When RbCeCl5 (C2/c, no. 15) is calculated with HSE06, the calculated least direct gap is 2.96 eV, the calculated band gap with spin-orbit coupling is 2.79 eV and the calculated least direct gap with spin-orbit coupling is 2.81 eV. When C16H20CaO12P2 (P-1, no. 2) is calculated with HSE06, the calculated least direct gap is 4.25 eV and the calculated band gap with spin-orbit coupling is 4.25 eV. We ran r2SCAN+rVV10 on C18H20Au2N8 (P-1) and found that its calculated least direct gap is 3.07 eV and its calculated band gap with spin-orbit coupling is 2.98 eV. When Li2GeO3 (Cmc21) is measured, the optical gap is 6.0 eV. We ran r2SCAN on Li2GeO3 (C2/m) and found that its calculated least direct gap is 5.50 eV. We ran HSE06 on Ca2MgSbAs (Cmc2_1, no. 36) and found that its calculated least direct gap is 1.78 eV, its calculated band gap with spin-orbit coupling is 1.50 eV and its calculated least direct gap with spin-orbit coupling is 1.65 eV. We ran HSE06 on Al2CrS4 (I-4, no. 82) and found that its calculated least direct gap is 2.54 eV. When PdGeSeS2 (C2/m, no. 12) is calculated with HSE06, the calculated least direct gap is 2.25 eV and the calculated band gap with spin-orbit coupling is 2.02 eV. When C14H10N2Se (C2/c, no. 15) is calculated with r2SCAN+rVV10, the calculated least direct gap is 2.95 eV. We ran HSE06 on K2CaThS4 (P2/m, no. 10) and found that its calculated least direct gap is 3.29 eV, its calculated band gap with spin-orbit coupling is 3.24 eV and its calculated least direct gap with spin-orbit coupling is 3.27 eV. When La3Y2Ga3O12 (Ia-3d, no. 230) is calculated with r2SCAN, the calculated least direct gap is 3.74 eV. When K2Pt(PO4)2 (P-3) is calculated with HSE06, the calculated least direct gap is 4.15 eV, the calculated band gap with spin-orbit coupling is 4.15 eV and the calculated least direct gap with spin-orbit coupling is 4.15 eV. When Ti2O3 (Immm, no. 71) is calculated with r2SCAN+U, the calculated least direct gap is 0.76 eV. We ran HSE06 on InTiPSe5 (C2/m, no. 12) and found that its calculated least direct gap is 0.90 eV and its calculated band gap with spin-orbit coupling is 0.73 eV. When TlCuF3 (I4/mcm, no. 140) is calculated with HSE06, the calculated least direct gap is 3.74 eV and the calculated band gap with spin-orbit coupling is 3.65 eV. We ran HSE06 on Fe2VSe4 (C2/m, no. 12) and found that its calculated least direct gap is 0.25 eV. When Li2NpPuF8 (I-4, no. 82) is calculated with HSE06, the calculated least direct gap is 3.70 eV.